DFT results

Tl2H2I3Br (Fmm2), -0.5% biaxial strain in the (001) plane by GGA-PBEsol (remark: without LO-TO splitting) → top zone-centre optical mode 1122 1/cm
Na₂YSbO₄ (P2/m) by GGA-PBEsol → frequency of the lowest Γ-point optical mode (negative values denote imaginary frequencies) -159.2 1/cm, average high-frequency dielectric constant 4.804, n∞ (orientational average) 2.192
MgAg2SiTe4 (I-4) by HSE → calculated smallest direct gap 1.803 eV, hole effective mass (harmonic mean over directions) 0.390 m_e
HfZrS₂Se₂ (C2/m), on the lattice of HfVS2Se2 by r²SCAN+rVV10 (remark: without LO-TO splitting) → top zone-centre optical mode 335 1/cm
MgZnO₂ (R3m), -1.5% uniaxial strain along [11-20] by r²SCAN → atomic volume 11.8 Å³ per atom
InGa₂P₂As (I4̄m2) by HSE → calculated smallest direct gap 1.640 eV
NbMo₂CN₂ (Amm2) by SevenNet-0 (machine-learned potential) → frequency of the lowest Γ-point optical mode (negative values denote imaginary frequencies) 88.19 1/cm
WTi₃C₄ (I4/mmm) by GFN1-xTB (tight binding) → atomic volume 9.4 Å³ per atom
Zr₄InN₂S (P6̄m2) by SevenNet-0 (machine-learned potential) → frequency of the lowest Γ-point optical mode (negative values denote imaginary frequencies) 55.92 1/cm
Y₃MoO₆ (R3̄) by optB88-vdW → largest on-site spin moment 0.000 μB
ZrAgAl (P6̄m2), +0.75% uniaxial strain along [0001] by GGA-PBEsol (remark: without LO-TO splitting) → top zone-centre optical mode 315 1/cm
Ir₄NbV₃ (I4/mmm) by HSE (remark: without LO-TO splitting) → top zone-centre optical mode 269 1/cm
TiAl₂Si (I4̄m2) by GGA-PBEsol → bulk modulus B0 124 GPa
NaGaSiO₄ (I4̄) by r²SCAN (remark: doubtful) → hole effective mass (harmonic mean over directions) 2.988 m_e
rock-salt strontium oxide (Fm3̄m) by GGA-PBEsol → static k value 19.2 [experiment: static permittivity = 13.3 (273 K, at 2 MHz)]
TaNb3B2C2 (Cm) by GGA-PBEsol → ΔEf -0.41 eV atom⁻¹
cubic perovskite barium metasilicate (Pm3̄m) by rigid-ion Morse (force field) → atomic volume 11.3 Å³ per atom
CdInGaSe₂Te₂ (C2) by HSE → calculated smallest direct gap 1.762 eV
CrMn2Ni (P4/mmm), +1.5% uniaxial strain along [100], other dimensions held by LDA (remark: doubtful) → magnetic moment per atom 1.14 μB per atom
GeSi₂ (P3̄m1), +3% biaxial strain in the (0001) plane, other dimensions held by HSE12 → calculated smallest direct gap 1.527 eV
AlSiTe₃ (P3̄1m) by rVV10 → ΔEf -0.22 eV atom⁻¹
niobium by PET-OMAD-S (machine-learned potential) → G_VRH 22.19 GPa, E_Hill 63.40 GPa, single-crystal elastic constant C11 196.3 GPa, single-crystal elastic constant C12 123.0 GPa, single-crystal elastic constant C44 15.66 GPa, Hill-averaged Poisson ratio 0.428 [experiment: shear modulus = 36.94 GPa (298 K), Young's modulus = 100 GPa (bcc), C11 = 246.5 GPa (bcc, single crystal, 300 K), C12 = 129 GPa (bcc), C44 = 28.7 GPa (single crystal, 300 K), Poisson's ratio = 0.397 (293 K, isotropic aggregate)]
Zr3AlC2N2 (P3m1) by r²SCAN → calculated band gap Eg 0.00 eV
TiRhCuSn (F4̄3m) by LDA (remark: without LO-TO splitting) → top zone-centre optical mode 213 1/cm
ZnGa₆SiN₈ (P4̄2m) by GGA-PBEsol → n∞ (orientational average) 2.433
Ga3NPAs (Cm) by r²SCAN → atomic volume 17.6 Å³ per atom
GeSnS₄ (I4̄) by GGA-PBEsol → hole effective mass (harmonic mean over directions) 0.566 m_e, G_VRH 10.16 GPa, E_Hill 25.40 GPa, single-crystal elastic constant C11 31.29 GPa, single-crystal elastic constant C12 0.27 GPa
SrZnO2 (Cmcm) by MACE-MPA-0 (machine-learned potential) → atomic volume 14.3 Å³ per atom [experiment: SrZnO2 (Pnma): volume = 13.90 Å³/atom (diffraction)]
Cs₂Li₄Br₅Cl (I4̄2m), at 1 GPa by HSE (remark: without LO-TO splitting) → top zone-centre optical mode 390 1/cm
V₄C₃O (Cmmm) by r²SCAN → atomic volume 9.0 Å³ per atom
Ca₂STe (R3m) by LDA → atomic volume 25.8 Å³ per atom
LiHfRhPb (F4̄3m) by rMS-RPBEl → ΔEf -0.51 eV atom⁻¹